Relaxed structures from a DFT study of 2H-MoS2 (P63/mmc) with Ta on 3.12% of the Mo sites (5.8×10²⁰ cm⁻³); bulk layered crystal, periodic array of neutral dopants, at the undoped r2SCAN+rVV10 lattice

They can include metastable forms, forms that only their symmetry keeps from distorting, and reference structures, such as a clean host or a free molecule. Many lattices were held, and may come from another functional.

A doped cell (31 Mo, 64 S and 1 Ta atoms), relaxed in r2SCAN+rVV10 on the undoped crystal's lattice:
96
Lattice="0 0 -12.4361 6.3464 -10.9923 0 -6.3464 -10.9923 0" pbc="T T T"
S 0 -18.288 -10.897
S -1.588 -15.564 -10.885
S 1.588 -15.564 -10.885
S -3.167 -12.829 -10.885
S 0 -12.824 -10.885
S 3.167 -12.829 -10.885
S -4.731 -10.093 -10.897
S -1.579 -10.079 -10.885
S 1.579 -10.079 -10.885
S 4.731 -10.093 -10.897
S -3.172 -7.327 -10.88
S 0 -7.329 -10.882
S 3.172 -7.327 -10.88
S -1.587 -4.58 -10.882
S 1.587 -4.58 -10.882
S 0 -1.834 -10.88
Ta 0 -20.153 -9.327
Mo -1.594 -17.387 -9.327
Mo 1.594 -17.387 -9.327
Mo -3.17 -14.655 -9.327
Mo 0 -14.653 -9.327
Mo 3.17 -14.655 -9.327
Mo -4.749 -11.924 -9.327
Mo -1.583 -11.91 -9.327
Mo 1.583 -11.91 -9.327
Mo 4.749 -11.924 -9.327
Mo -3.154 -9.162 -9.327
Mo 0 -9.164 -9.327
Mo 3.154 -9.162 -9.327
Mo -1.587 -6.413 -9.327
Mo 1.587 -6.413 -9.327
Mo 0 -3.663 -9.327
S 0 -18.288 -7.757
S -1.588 -15.564 -7.77
S 1.588 -15.564 -7.77
S -3.167 -12.829 -7.77
S 0 -12.824 -7.769
S 3.167 -12.829 -7.77
S -4.731 -10.093 -7.757
S -1.579 -10.079 -7.77
S 1.579 -10.079 -7.77
S 4.731 -10.093 -7.757
S -3.172 -7.327 -7.774
S 0 -7.329 -7.772
S 3.172 -7.327 -7.774
S -1.587 -4.58 -7.772
S 1.587 -4.58 -7.772
S 0 -1.834 -7.774
S 0 -20.153 -4.667
S -1.587 -17.405 -4.667
S 1.587 -17.405 -4.667
S -3.173 -14.657 -4.667
S 0 -14.657 -4.667
S 3.173 -14.657 -4.667
S -4.76 -11.908 -4.667
S -1.587 -11.908 -4.667
S 1.587 -11.908 -4.667
S 4.76 -11.908 -4.667
S -3.173 -9.16 -4.667
S 0 -9.16 -4.667
S 3.173 -9.16 -4.667
S -1.587 -6.412 -4.667
S 1.587 -6.412 -4.667
S 0 -3.664 -4.667
Mo 0 -18.321 -3.109
Mo -1.587 -15.573 -3.109
Mo 1.587 -15.573 -3.109
Mo -3.174 -12.824 -3.109
Mo 0 -12.824 -3.109
Mo 3.174 -12.824 -3.109
Mo -4.76 -10.076 -3.109
Mo -1.587 -10.076 -3.109
Mo 1.587 -10.076 -3.109
Mo 4.76 -10.076 -3.109
Mo -3.173 -7.328 -3.109
Mo 0 -7.328 -3.109
Mo 3.173 -7.328 -3.109
Mo -1.587 -4.58 -3.109
Mo 1.587 -4.58 -3.109
Mo 0 -1.832 -3.109
S 0 -20.153 -1.551
S -1.587 -17.405 -1.551
S 1.587 -17.405 -1.551
S -3.173 -14.657 -1.552
S 0 -14.657 -1.552
S 3.173 -14.657 -1.552
S -4.76 -11.908 -1.551
S -1.587 -11.908 -1.552
S 1.587 -11.908 -1.552
S 4.76 -11.908 -1.551
S -3.173 -9.16 -1.551
S 0 -9.16 -1.552
S 3.173 -9.16 -1.551
S -1.587 -6.412 -1.551
S 1.587 -6.412 -1.551
S 0 -3.664 -1.551
